* orthorhombic NaDyTi₂O₆ (Pmn2₁), (010)-oriented surface: r2SCAN+U specific surface energy 1.09 J/m2
* chalcopyrite BeSiP₂: diffusion Monte Carlo on cohesion (with LDA's fixed nodes, against r2SCAN) cohesive energy correction ΔE_coh from diffusion quantum Monte Carlo -0.10 eV/atom
* tetragonal Cs₂V₅O₁₃ (I4mm): DFT-r2SCAN mass density 3.39 g/cc, decomposition energy (negative if stable) -6 meV atom⁻¹, cohesive energy per atom 5.66 eV/atom [experiment: density 3.39 g/cm³ (tetragonal)]
* rhombohedral TiNb₂C₂ (R3̄m): anisotropic Eliashberg theory in r2SCAN Tc (anisotropic Eliashberg, r2SCAN) 0.0 K
* cubic Si₇C (P4̄3m): DFT-r2SCAN rigidity modulus 81 GPa, Young modulus 197 GPa
* tetragonal V₅Sb₄ (I4/m): DFT-r2SCAN K0 65 GPa
* ilmenite-type potassium metaantimonate: DFT-r2SCAN volume per atom 15.4 Å³ per atom [experiment: volume 15.11 Å³/atom (diffraction)]
* tetragonal Zr₃S (P4₂/n), (001)-oriented surface: DFT-r2SCAN specific surface energy 1.67 J/m2
* YSbS4 (P-1): the RPA on a reaction (on r2SCAN's orbitals) RPA reaction energy for release of solid S -1.28 eV per S atom
* hexagonal LaTh₂Si₆ (P6/mmm), (213̄0)-oriented surface: DFT-r2SCAN specific surface energy 0.94 J/m2
* monoclinic Fe₃Co₇ (C2/m): DFT-r2SCAN rigidity modulus 109 GPa, Young modulus 277 GPa
* trigonal MnFeGa (P3m1): DFT-r2SCAN rigidity modulus 56 GPa, Young modulus 149 GPa
* L10-ordered MnIr: DFT-r2SCAN rigidity modulus 151 GPa, Young modulus 370 GPa
* trigonal ordered CdTe₀.₈Se₀.₂ (P3m1): HSE06, with r2SCAN's spin-orbit correction computed band-gap energy (Eg) in the PV cell 0.92 eV [experiment: CdTe0.8Se0.2 (alloy, F-43m): band gap 1.43 eV (photoluminescence)]
* LaLuO3 (Pnma): DFT-r2SCAN total magnetic moment per atom 0.00 Bohr magnetons per atom
* trigonal calcium nitride (Ca₃N₂) (P3̄m1): DFT-r2SCAN total magnetic moment per atom 0.00 Bohr magnetons per atom